First-principles data

compound & space group & system & lab value & theory & remark & result \\
\hline
monoclinic ordered Al0.5Ga1.5O3 & Cm, #8 & - & - & DFT-PBE & without LO-TO splitting & highest phonon wavenumber at q = 0 (without LO–TO splitting) 736 1/cm \\
face-centered cubic Mo & - & - & - & DFT-r2SCAN & - & electronic density of states near the Fermi level (within about 0.2 eV) 1.156 states/eV per atom; mean Fermi velocity ⟨vF⟩ 5.639 10⁵ m/s \\
RuO2 & Pa-3 & - & - & DFT-PBE & - & electronic density of states near the Fermi level (within about 0.4 eV) 0.500 states/eV per atom \\
LaScO3 & C2/m & - & - & DFT-PBE & - & formation energy per atom -3.38 eV/atom \\
SnGe5N8 & R-3m & -1% uniaxial strain along [1-100] & - & DFT-PBEsol & - & hole effective mass mh* harmonically averaged over directions 0.776 m0 \\
Au2CuInBi & P3m1 & - & - & PET-OMAD-S (machine-learned potential) & - & shear modulus (VRH average) 9.99 GPa; Young's modulus E in the Hill approximation 28.87 GPa; elastic modulus C11 114.3 GPa; elastic modulus C12 92.27 GPa; elastic modulus C13 72.00 GPa; elastic modulus C33 105.0 GPa \\
tetragonal NiW & P4/mmm, #123 & -3.6% (001) biaxial strain, out-of-plane dimension fixed & - & DFT-PBE & - & lowest zone-center optical phonon frequency (negative if imaginary) 199.2 1/cm \\
NaAgClBr & R3m & +0.75% biaxial strain in the (0001) plane & - & RPBE & - & strain energy Es 0.321 meV/atom; average in-plane stress (σxx + σyy)/2 (tensile > 0) 0.224 GPa \\
cinnabar-type CdTe & P3121, #152 & -0.75% (0001) biaxial strain & - & MACE-MPA-0 (machine-learned potential) & - & strain energy Es 0.593 meV/atom; average in-plane stress (σxx + σyy)/2 (tensile > 0) -0.395 GPa \\
orthorhombic VWSiN & Pmm2, #25 & - & - & SevenNet-0 (machine-learned potential) & - & lowest zone-center optical phonon frequency (negative if imaginary) 87.86 1/cm \\
cubic CeOTe & F-43m, #216 & - & - & DFT-PBEsol & - & formation energy per atom -1.19 eV/atom \\
tetragonal MnSrSbF & P4/nmm, #129 & +0.75% (001) biaxial strain & - & DFT-PBEsol & - & net magnetization 0.00 μ_B/atom \\
InSe & - & sheet & - & PET-OMAD-S (machine-learned potential) & - & mean 2D Young's modulus 45.07 N/m \\
O1-NiO2 & - & -1.5% (0001) biaxial strain & - & PBE+D3(BJ) & - & cell length a 2.776 Å; ρ 5.070 g/cm^3; avg. NN distance rNN 1.869 Å; shortest bond length from O to its first coordination sphere 1.869 Å; longest O–neighbour distance in the first coordination sphere 1.869 Å; strain along the (0001) plane normal 1.296 % \\
tetragonal In2AsBi & P-4m2, #115 & - & - & DFT-PBEsol & without LO-TO splitting & highest phonon wavenumber at q = 0 (without LO–TO splitting) 152 1/cm \\
SiGe & P63/mmc & - & - & DFT-PBE & - & bulk elastic modulus 71 GPa \\
tetragonal ordered Si0.5Sn0.5 & I-4m2, #119 & 2 GPa & - & LAK & - & electronic density of states near the Fermi level (within about 0.2 eV) 0.362 states/eV per atom; mean Fermi velocity ⟨vF⟩ 12.98 10⁵ m/s \\
Ge2SSe & Pmm2 & - & Ge2SSe (alloy, Pnma): smallest direct gap = 1.38 eV (polarised absorption and photoreflectance) & PBEsol0 & - & computed Eg^dir 0.976 eV \\
trigonal ordered In0.5Ga0.5S0.5Se0.5 & P3m1, #156 & +3% (0001) biaxial strain & - & PBE+D3(BJ) & - & strain energy Es 12.38 meV/atom; average in-plane stress (σxx + σyy)/2 (tensile > 0) 2.598 GPa \\
face-centered cubic Co & - & - & Young's modulus = 199.7 GPa (β (fcc), 298 K), C11 = 225 GPa (298 K); Co (P63/mmc): shear modulus = 74.82 GPa (polycrystal, 298 K) & DFT-PBE & - & Fermi-level density of states 1.224 states/eV per atom; mean Fermi velocity ⟨vF⟩ 3.764 10⁵ m/s; spin polarization around the Fermi energy -73.60 %; shear modulus (VRH average) 103.2 GPa; Young's modulus E in the Hill approximation 266.3 GPa; elastic modulus C11 295.3 GPa \\
2H-Ge & - & - & Ge (Fd-3m): volume = 22.63 Å³/atom (298 K, diffraction) & PET-OMAD-S (machine-learned potential) & - & atomic volume 22.8 A^3/atom \\
trigonal MoHfN2 & P-3m1, #164 & - & - & SevenNet-l3i5 (machine-learned potential) & - & bulk elastic modulus 350 GPa \\
orthorhombic ZrPbO3 & Amm2, #38 & +2% (001) biaxial strain & - & DFT-PBE & - & longest Pb–neighbour distance in the first coordination sphere 2.710 Å; strain along the (001) plane normal -1.781 % \\
WO2 & R3m & - & WO2 (P21/c): volume = 11.09 Å³/atom (diffraction) & PBE+D3(BJ) & - & atomic volume 11.6 A^3/atom \\